{"formula": "MnFeO(PO4)", "sg": "Pnma", "xc": "r²SCAN", "largest site-resolved magnetic moment [μB]": 4.00, "magnetization [T]": 0.00, "lowest energy among non-FM spin configurations, referenced to FM [meV per magnetic atom]": -199}
{"formula": "La6TaO12", "sg": "R-3", "xc": "r²SCAN", "largest site-resolved magnetic moment [μB]": 0.15, "magnetization [T]": 0.04, "magnitude of the spin polarisation P at the Fermi energy [%]": 99, "lowest energy among non-FM spin configurations, referenced to FM [meV per magnetic atom]": 11}
{"formula": "rhombohedral BiFeO3", "sg": "R3c", "xc": "r2SCAN+U", "largest site-resolved magnetic moment [μB]": 3.90, "magnetization [T]": 0.00, "lowest energy among non-FM spin configurations, referenced to FM [meV per magnetic atom]": -210, "lab value": "ordered moment = 3.9 μB (for Fe, give or take 0.2, including the spin that spreads onto neighbouring oxygen, at 5 K, by inelastic neutron scattering, on a single crystal); BiFeO3 (R3c): saturation magnetisation = 0.0146 T (nanostructure, 300 K, weak ferromagnetism, nanocrystalline film, from hysteresis loop)"}
{"formula": "CaCu5-type YFe5", "sg": "P6/mmm", "xc": "r²SCAN", "largest site-resolved magnetic moment [μB]": 2.77, "magnetization [T]": 1.58, "magnitude of the spin polarisation P at the Fermi energy [%]": 65, "lowest energy among non-FM spin configurations, referenced to FM [meV per magnetic atom]": 163}
{"formula": "La2CoSi", "sg": "P21/m", "xc": "r²SCAN", "largest site-resolved magnetic moment [μB]": 0.65, "magnetization [T]": 0.00, "magnitude of the spin polarisation P at the Fermi energy [%]": 0.00, "lowest energy among non-FM spin configurations, referenced to FM [meV per magnetic atom]": -4}
{"formula": "Fe4Co", "sg": "I4/m", "xc": "r²SCAN", "largest site-resolved magnetic moment [μB]": 2.82, "magnetization [T]": 2.51, "magnitude of the spin polarisation P at the Fermi energy [%]": 47, "lowest energy among non-FM spin configurations, referenced to FM [meV per magnetic atom]": 227}
{"formula": "FeGaAl", "sg": "I4mm", "xc": "r²SCAN", "largest site-resolved magnetic moment [μB]": 1.37, "magnetization [T]": 0.00, "magnitude of the spin polarisation P at the Fermi energy [%]": 0.00, "lowest energy among non-FM spin configurations, referenced to FM [meV per magnetic atom]": -141}
{"formula": "NiIrO4", "sg": "Cmmm", "xc": "r²SCAN", "largest site-resolved magnetic moment [μB]": 1.47, "magnetization [T]": 0.00, "magnitude of the spin polarisation P at the Fermi energy [%]": 0.00, "lowest energy among non-FM spin configurations, referenced to FM [meV per magnetic atom]": -16}